Mg30MnVO32 (space group P4/mmm) | r2SCAN+U | shear modulus 131 GPa | Young's modulus 311 GPa
Sr2MnZn2As2O2 (space group I4/mmm), (103) surface | r2SCAN meta-GGA | surface energy 0.75 J/m2
rock salt tin telluride | r2SCAN+rVV10 | density 6.41 g/cm³ | energy above competing phases -42 meV/atom | cohesive energy 3.24 eV/atom [observed: density = 6.45 g/cm³ (298 K), cohesive energy = 568 kJ/mol (heats of formation)]
TiV2Mo3B4 (space group Amm2), (113) surface plane | r2SCAN meta-GGA | surface energy 3.42 J/m2
M′-neodymium tantalate, (010) surface plane | r2SCAN meta-GGA | surface energy 0.82 J/m2
Th3Pt (space group Cmcm) | the Boltzmann equation for a metal (on r2SCAN's electron-phonon coupling, with PBEsol's spin-orbit correction) | mean free path of electrons at 300 K in r2SCAN, with any correction for spin-orbit coupling 3.2 nm | phonon-limited resistivity at 300 K 57.63 μΩ cm | resistivity at 300 K of a square wire 8 nm wide in r2SCAN, with any correction for spin-orbit coupling 54.5 μΩ cm | Drude lifetime of the electrons at 300 K in r2SCAN, with any correction for spin-orbit coupling 8.1 fs | ratio of the highest to the lowest resistivity by direction in r2SCAN, with any correction for spin-orbit coupling 1.79 | phonon-limited resistivity at 300 K along the best direction in r2SCAN, with any correction for spin-orbit coupling 42.88 μΩ cm
ScNi2Si3 (space group I4/mmm) | DFT (PBEsol) | volume 13.9 Å³/atom
BiScTeO6 (space group P-31c) | r2SCAN meta-GGA | volume 13.5 Å³/atom
BiGa2Te4 (space group P4/nnc) | HSE06 with spin-orbit coupling where it matters, at 300 K | density-of-states mass of the holes in HSE06 1.14 mₑ
Th3PN3 (space group R-3) | r2SCAN meta-GGA | lattice thermal conductivity in its best direction at 300 K by the Boltzmann equation in r2SCAN 11.25 W/(m K)
NaBa3Ti5Ta3O21 (space group Cmc21) | r2SCAN meta-GGA | volume 12.8 Å³/atom
Ca2LaIr (space group Pnma), (010) surface plane | r2SCAN+rVV10 | surface energy 0.69 J/m2
Zr8Sn4CN3 (space group P-3m1) | phonons alone in r2SCAN, at 300 K | mean free path of electrons at 300 K in r2SCAN 7.0 nm
SrLaO2Br (space group Cmcm) | r2SCAN meta-GGA | density 4.92 g/cm³ | energy above competing phases 14 meV/atom | cohesive energy 5.72 eV/atom
indium molybdate (In2Mo3O12) (space group Pbcn) | r2SCANh | magnetic moment 0.00 μB/atom
Cs2NaScI6 (space group Fm-3m) | HSE06 hybrid DFT | calculated band gap 3.37 eV [observed: optical gap = 3.1 eV (powder, diffuse reflectance)]
YMgPd (space group P-62m) | r2SCAN meta-GGA | magnetic moment 0.00 μB/atom
LaCo5Ge3 (space group Cmcm) | r2SCAN, from the optical spectrum | plasma energy of the free electrons 1.50 eV
stibioclaudetite (SbAsO3) (space group P21/c) | r2SCAN+rVV10 | bulk modulus 24 GPa
Ag2Au2In (space group C2/c) | r2SCAN meta-GGA | formation energy -0.13 eV/atom
Ti3Se (space group Cmcm) | r2SCAN meta-GGA | phonon-limited resistivity at 300 K along the best direction in r2SCAN, with any correction for spin-orbit coupling 84.09 μΩ cm
SnSi2O6 (space group C2/c) | r2SCAN meta-GGA | electronic permittivity 2.90 | lowest optical vibration at Γ 127 cm⁻¹ | highest vibration at Γ, with the longitudinal shift 1208 cm⁻¹ | mean frequency of the polar vibrations 269 cm⁻¹
Heusler Co2MnGe | phonons alone in PBEsol, with the spins held in order, at 300 K | phonon-limited mean free path of electrons at 300 K 12.7 nm | phonon-limited resistivity at 300 K 11.04 μΩ cm [observed: resistivity = 48 μΩ cm (L21 Heusler, 295 K, four-point contact)]
BaLaMgRuO6 (space group F-43m) | r2SCAN meta-GGA | density 6.57 g/cm³ | energy above competing phases 33 meV/atom | cohesive energy 5.74 eV/atom
BaBe3O4 (space group P-62c) | Meep, on r2SCAN with the gap of HSE06 | wire-grid extinction ratio at 248 nm 0.1 dB | wire-grid transmittance at 248 nm 99 %
Dy2Sc (space group P63/mmc), (0001) surface plane | r2SCAN+rVV10 | work function 3.49 eV
SrRhSn3 (space group I4mm) | Ziman's formula (on r2SCAN's electron-phonon coupling, with PBEsol's spin-orbit correction) | rise of the phonon-limited resistivity with temperature at 300 K in r2SCAN, with any correction for spin-orbit coupling 0.346 % per K
La2ZnBi4 (space group P-4m2) | r2SCAN meta-GGA | shear modulus 30 GPa | Young's modulus 75 GPa
PrPd4Sb2 (space group P42/mnm), (301) surface plane | r2SCAN meta-GGA | work function 4.19 eV
Gd3AsS2 (space group P-3m1) | r2SCAN+rVV10 | shear modulus 57 GPa | Young's modulus 142 GPa
cubic double perovskite barium zinc tungstate, wavelength: 589 | HSE06 hybrid DFT | refractive index at 589 nm on HSE06's bands 2.15 | birefringence at 589 nm on HSE06's bands 0.000
Y3GaO6 (space group Cmc21) | derived from AMSET without the carriers' screening of phonons (r2SCAN's bands fitted to HSE06's, with spin-orbit coupling), and from the phonons' Boltzmann equation (r2SCAN) | peak figure of merit with electrons at 900 K for the lattice scaled from 300 K 0.0759